Simulation summary

Formula & Symmetry & System & measured & Theory & Remark & Electronic permittivity \\
\hline
orthorhombic calcium gallate & Pna2$_{1}$, orthorhombic & - & - & LDA & - & 3.59 \\
calcia & - & - & electronic permittivity 3.28 (NaCl type) & HSE06+D3 & - & 3.36 \\
orthorhombic yttrium orthoaluminate & Pnma, orthorhombic & - & electronic permittivity 3.677 (orthorhombic distorted perovskite (Pbnm), single crystal, along a, 300 K, spectroscopic ellipsometry) & PBE & - & 4.12 \\
orthorhombic cobalt niobate & Pbcn, orthorhombic & - & - & PBE+U & - & 5.75 \\
cubic boron arsenide & F$\bar{4}$3m, cubic & - & - & r²SCAN+D3 & - & 9.27 \\
cubic SrTiO3 & Pm-3m & - & electronic permittivity 6.1 (refractive index squared) & RPBE & - & 6.30 \\
tellurobismuthite (bismuth(III) telluride) & - & - & electronic permittivity 85 (in the basal plane) & RPBE & it relaxed far from the starting structure & 14.6 \\
ceria (CeO2) & Fm-3m & - & electronic permittivity 5.31 (fluorite) & PBE & - & 7.86 \\
γ-cuprous chloride & - & - & electronic permittivity 3.61 (γ, 298 K) & RPBE & - & 4.84 \\
rutile-type manganese difluoride & - & structure from r2SCAN with a Hubbard U correction & electronic permittivity 2.25 (rutile, single crystal, along c, infrared reflectivity) & PBEsol & on the structure from r²SCAN+U & 2.96 \\
tetragonal barium terbium niobium oxide (Ba$_{2}$TbNbO$_{6}$) & I4/m, tetragonal & - & - & HSEsol & - & 4.28 \\
diopside (calcium magnesium metasilicate) & C2/c, monoclinic & - & - & HSE06+D3 & - & 2.79 \\
åkermanite (dicalcium magnesium disilicate) & - & - & - & r2SCAN & - & 2.74 \\
pyromorphite (lead chlorophosphate) & - & - & - & r²SCANh & - & 3.95 \\
t-zirconium oxide & - & - & electronic permittivity 4.9 (tetragonal, average over directions) & PBE0 & - & 4.71 \\
K2NiF4-type strontium orthotitanate & - & - & electronic permittivity 4.5 (powder, infrared reflectivity fit) & HSE06 & - & 4.20 \\
orthorhombic terbium orthoferrite & Pnma, orthorhombic & - & electronic permittivity 4.82 (orthorhombic perovskite, single crystal, along a, 300 K, infrared reflectivity fit) & revPBE+D3 & - & 11.0 \\
monoclinic ZnBa$_{2}$Si$_{2}$O$_{7}$ & C2/c, monoclinic & - & - & r²SCAN+D3 & - & 3.01 \\
baryte (barium sulfate) & - & - & - & revPBE+D3 & - & 2.83 \\
triclinic silver molybdenum oxide (Ag$_{6}$Mo$_{10}$O$_{33}$) & P$\bar{1}$, triclinic & - & - & BLYP & it relaxed far from the starting structure & 4.44 \\
triclinic silver dimolybdate & - & - & - & r²SCANh & - & 4.83 \\
zircon-type terbium orthophosphate & - & - & - & BLYP & - & 3.23 \\
gallium antimonide & - & at the r2SCAN+rVV10 geometry & electronic permittivity 14.44 (zincblende, 4 K, infrared reflectivity) & r²SCAN+rVV10 with independent particles and HSE06's gap & - & 13.7 \\
magnesia & - & - & electronic permittivity 2.95 (square of refractive index) & LDA & - & 3.18 \\
perovskite RbMnF3 & Pm-3m & - & electronic permittivity 2.1 (300 K, infrared reflectivity) & HSEsol & - & 2.31 \\
columbite-type calcium metaniobate & - & r²SCAN-relaxed geometry & - & r²SCAN with independent particles and G0W0's gap & - & 4.23 \\
chalcopyrite AgGaS2 & I-42d & on the r2SCAN+D4 structure & electronic permittivity 5.7 (optical reflectivity) & r2SCAN & - & 6.26 \\
InI & Cmcm & on the r2SCAN+rVV10 structure & electronic permittivity 7.7 & r²SCAN+rVV10 with independent particles and G0W0's gap & - & 8.11 \\
B1 magnesium sulphide & - & r²SCAN-relaxed geometry & electronic permittivity 5.1 (rock salt) & r²SCAN with independent particles and G0W0's gap & - & 4.66 \\
orthorhombic bismuth magnesium vanadium oxide (BiMg$_{2}$VO$_{6}$) & Pnma, orthorhombic & - & - & RPBE & - & 3.81 \\
stibiocolumbite (NbSbO$_{4}$) & - & - & - & BLYP & - & 5.58 \\
gamma'-MoBi$_{2}$O$_{6}$ & - & - & - & PBE+U & - & 5.38 \\